Task: estimate the EAM (force field) result for AlCu [R3̄m, no. 166].
Answer: V/N 13.0 Å³/atom
Experimentally, AlCu (C2/m) has a volume of 14.03 Å³/atom (diffraction).

Task: estimate the GGA-PBEsol result for Hf2SnGeO8 [Cmmm].
Answer: E_form -2.67 eV atom⁻¹